First-principles data

## intermetallic Mn6Co5Ga (Cmmm, #65)
r2SCAN results
largest atomic moment: 3.30 μB
magnetisation: 2.15 T
size of the spin polarisation at Fermi level: 48 %
lead of parallel spins over the best other order: 71 meV per magnetic atom

## AlSiSe (R-3m)
HSE06 results
calculated least direct gap: 2.41 eV

## Li2Mo3S4 (lithium molybdenum sulfide) (P1, #1), light: 405, lifetime: 1, gap: G0W0, bands: semilocal
a photovoltaic cell's simulation (drift-diffusion, with G0W0's gap and AMSET on r²SCAN's bands) results
cell efficiency under the laser at 405 nm: 42.2 %
open-circuit voltage under the laser at 405 nm: 1.48 V
short-circuit current per watt under the laser at 405 nm: 327 mA/W
fill factor under the laser at 405 nm: 87 %

## intermetallic MnFe4Ga (P-3m1, #164)
r2SCAN results
shear modulus: 70 GPa
Young's modulus: 176 GPa

## Hg3Bi4Sb2 (mercury bismuth antimonide) (P-3m1, #164)
r²SCAN+rVV10 results
density: 9.98 g/cm³
energy above competing phases: 36 meV/atom
cohesive energy: 1.95 eV/atom
states at Fermi level: 0.23 per eV per atom

## chromium tritelluride (P21/c, #14)
r2SCAN results
remark: the magnetic order is undecided
net moment: 0.75 μB/atom

## alpha-manganese(IV) oxide
r²SCAN+U results
bulk modulus: 139 GPa
experimental value: MnO2 (pyrolusite, P42/mnm): bulk modulus 260 GPa (isothermal)

## wollastonite (monocalcium silicate) (P-1, #2)
r2SCAN results
net moment: 0.00 μB/atom

## Tl2SnSb2Se6 (P-3, #147)
HSE06 results
calculated least direct gap: 1.33 eV

## MgGa2SnN4 (magnesium gallium tin nitride) (I-42m, #121)
r2SCAN results
density: 5.58 g/cm³
energy above competing phases: 43 meV/atom
cohesive energy: 4.24 eV/atom

## V3CAs (Cmcm)
PBEsol results
density: 6.79 g/cm³
energy above competing phases: -3 meV/atom
states at Fermi level: 0.76 per eV per atom

## Fe2Ni (Cmcm)
r2SCAN results
density: 8.15 g/cm³
energy above competing phases: 37 meV/atom
cohesive energy: 4.70 eV/atom
states at Fermi level: 0.41 per eV per atom

## intermetallic TiCu3 (Pmmn, #59), (121)-oriented surface
r2SCAN results
surface energy: 1.96 J/m2

## ordered Rb0.5Na2.5Hg (Immm, #71)
HSE06 results
calculated band gap: 0.00 eV

## stannite-type Cu2ZnSiTe4
HSE06 results
calculated least direct gap: 1.16 eV
experimental value: band gap 1.47 eV (stannite, 300 K, direct)

## CdGaSbS (R3m, #160)
r2SCAN results
volume: 27.2 Å³/atom

## LaTi6O12 (C2/m)
r2SCAN results
bulk modulus: 134 GPa

## Mg2ZnTe3 (Cmc21)
r²SCAN+rVV10 results
bulk modulus: 42 GPa

## ordered Hg0.2Cd0.8S (R3m, #160)
r²SCAN+rVV10 results
bulk modulus: 63 GPa

## intermetallic ZrNbGa (P63/mmc, #194), (10-12)-oriented surface
r2SCAN results
surface energy: 2.09 J/m2

## H5IO6 (P21/c)
r²SCAN+rVV10 results
volume: 8.9 Å³/atom
experimental value: volume 9.30 Å³/atom (diffraction)

## Mn5Ge3 (manganese germanide) (P63/mcm, #193)
r2SCAN results
largest atomic moment: 3.45 μB
magnetisation: 1.60 T
size of the spin polarisation at Fermi level: 8 %
lead of parallel spins over the best other order: 14 meV per magnetic atom
experimental value: ordered moment 3.32 μB (for Mn, roughly, the larger of two Mn sites, at 5 K, by neutron diffraction, on a powder), saturation magnetisation 1.343 T (bulk material)

## ThS (Fm-3m)
r2SCAN results
bulk modulus: 124 GPa
experimental value: bulk modulus 145 GPa (powder, isothermal, static compression)

## intermetallic Y2NiOs3 (P63/mmc, #194), (10-12)-oriented surface, without spin polarization
r2SCAN results
surface energy: 2.07 J/m2